We ran rVV10 on CsCl-type RuGa and found that its spin moment of Ru is 0.00 μB.
When GaBr<sub>3</sub> (space group P2<sub>1</sub>/c) is calculated with DFT-LDA, the lattice constant a is 8.583 Å, the lattice constant b is 5.358 Å, the lattice constant c is 10.546 Å and the cell angle β is 107.53 degrees.
We ran revPBE+D3 on orthorhombic CaCl2 (space group Pnnm) and found that its volume is 27.3 Å³ per atom. Experiment gives it a volume of 28.09 Å³/atom (diffraction).
We ran DFT (PBEsol) on orthorhombic perovskite LaGaO<sub>3</sub> and found that its bulk modulus is 172 GPa. In experiments on it, the bulk modulus is 165 GPa (second-order Birch-Murnaghan fit to published V-P data).
We ran revPBE on CoGa2O4 (space group Imma) and found that its lattice constant a is 5.846 Å, its lattice constant b is 6.049 Å and its lattice constant c is 8.547 Å.
When inverse spinel MgFe<sub>2</sub>O<sub>4</sub> (space group Imma) is calculated with revPBE+D3 (remark: D3 may have made this false), the magnetic moment is 0.00 μB per atom. Experimentally, MgFe2O4 (spinel, Fd-3m) has a saturation moment per atom of 0.157 μB (0 K).
We ran r2SCAN0 on Sr<sub>2</sub>YNbO<sub>6</sub> (space group P2<sub>1</sub>/c) and found that its calculated least direct gap is 6.10 eV. As measured, it has a band gap of 3.9 eV (powder, diffuse reflectance).
When CsAg<sub>5</sub>Te<sub>3</sub> (space group P4<sub>2</sub>/mnm) is calculated with revTPSS, the volume is 26.5 Å³ per atom. Experimentally, CsAg5Te3 (P42/mnm) has a volume of 27.51 Å³/atom (diffraction).
We ran vdW-DF2 on AlI<sub>3</sub> (space group P2<sub>1</sub>/c) and found that its formation energy is -0.74 eV per atom. In the lab, AlI3 (P21/c) shows a formation enthalpy of -309.2 kJ/mol (single crystal).
When Si (geometry: r2SCAN) is calculated with r2SCAN with independent particles and HSE06's gap, the electronic permittivity is 10.7. When it is measured, the electronic permittivity is 11.9 (diamond, 298 K).
We ran G0W0@r2SCAN on Tl<sub>2</sub>TeI<sub>6</sub> (space group P2<sub>1</sub>/c) (using the r2SCAN-rVV10 relaxed structure) and found that its calculated least direct gap is 2.59 eV. When Tl2TeI6 (P21/c) is measured, the optical gap is 1.47 eV (optical).
We ran optB86b-vdW on YAuGe (space group P6<sub>3</sub>mc) and found that its volume is 20.7 Å³ per atom. In experiments on it, the volume is 20.52 Å³/atom (diffraction).
We ran r2SCAN+D4 on Heusler Co<sub>2</sub>FeGa and found that its volume is 11.3 Å³ per atom. In the lab, it shows a volume of 11.80 Å³/atom (diffraction).
We ran BEEF-vdW on Yb2CdS4 (space group Fd-3m) (remark: in its own antiferromagnetic order) and found that its magnetic moment is 0.00 μB per atom.
When full-Heusler Pd<sub>2</sub>TiSn is calculated with r2SCAN+rVV10, the magnetic moment is 0.00 μB per atom.
We ran PBE0 on CaMg<sub>2</sub>Bi<sub>2</sub> (space group P-3m1) (using the r2SCAN-rVV10 relaxed structure) and found that its calculated least direct gap is 1.63 eV.